First-principles data

| Compound | Space group | Case | Method | Remark | Result | experimental value |
|---|---|---|---|---|---|---|
| trigonal ZnHgSe₂ | P3m1, trigonal | - | r2SCAN | doubtful: the gap is so narrow that the bands may be inverted | hole mass (harmonic mean over directions) 0.085 m_e | - |
| wurtzite zinc(II) sulfide | - | - | SCAN | - | hole mass (harmonic mean over directions) 0.473 m_e | hole mass = 1.4 m_e (along c, top) |
| tetragonal HfSiS₄ | I4₁/amd, tetragonal | - | r2SCAN | - | hole mass (harmonic mean over directions) 0.963 m_e | - |
| rock-salt KCl | Fm-3m | at 4 GPa | PBEsol | - | hole mass (harmonic mean over directions) 1.290 m_e; shear modulus (Hill average) 12.46 GPa; Young's modulus (Hill average) 33.59 GPa; elastic constant C11 89.82 GPa; elastic constant C12 10.54 GPa | KCl (Fm-3m) at ambient pressure: shear modulus = 9.4 GPa (295 K, Voigt-Reuss-Hill average of measured elastic constants), Young's modulus = 23 GPa (polycrystal, 298 K), C11 = 40.5 GPa (298 K, isothermal); KCl (NaCl type, Fm-3m) at ambient pressure: C12 = 7.1 GPa (single crystal, 298 K) |
| MgZnSe2 | R-3m | +1.12% shear strain between [11-20] and [0001] | r2SCAN | doubtful | hole mass (harmonic mean over directions) 0.583 m_e | - |
| rock-salt BaS | Fm-3m | -0.75% biaxial strain in the (111) plane | PBE | - | hole mass (harmonic mean over directions) 0.531 m_e; energy relative to the unstrained cell 0.882 meV/atom; mean in-plane stress, positive in tension -0.557 GPa | - |
| rhombohedral K₂SrC₂O₆ | R3̄m, rhombohedral | - | PBEsol | doubtful | hole mass (harmonic mean over directions) 2.507 m_e | - |
| cubic cadmium(II) fluoride | - | at a pressure of 10 GPa | WC | - | hole mass (harmonic mean over directions) 2.774 m_e | - |